* WC-type niobium nitride: MACE-MPA-0 (machine-learned potential) cell volume per atom 11 Å3/atom; vs measured: volume = 10.44 Å³/atom (diffraction)
* NiPtCo (space group Imm2): DFT-PBEsol (remark: doubtful: the average over energy may be far from the value at the Fermi level itself, and can even change the other way) DOS near E_F (about ±0.4 eV) 1.149 states/eV per atom
* SnCsBrI2 perovskite (space group P4/mmm): DFT-PBEsol cell volume per atom 44 Å3/atom
* ZnSnTe2, 2D form, parallel bilayer, Te-on-Zn stacking: PBE+D3(BJ) interlayer binding energy E_b of the two sheets 0.328 J/m2
* tungsten disulfide (WS2), 2D form: optB88-vdW ionization potential (IP) 6.0 eV
* BiCuNiMn2Sb (space group P-4m2), 2/2 SL: SevenNet-0 (machine-learned potential) cell volume per atom 19 Å3/atom
* Mn6ZnHgCN (space group P4mm), 1 + 1 superlattice: MACE-MPA-0 (machine-learned potential) elastic Debye temperature θ_D 430.5 K
* SrPbPI, sheet, two layers, turned 180°, Pb over P: r²SCAN+rVV10 (remark: doubtful) E_vac − E_F 6.3 eV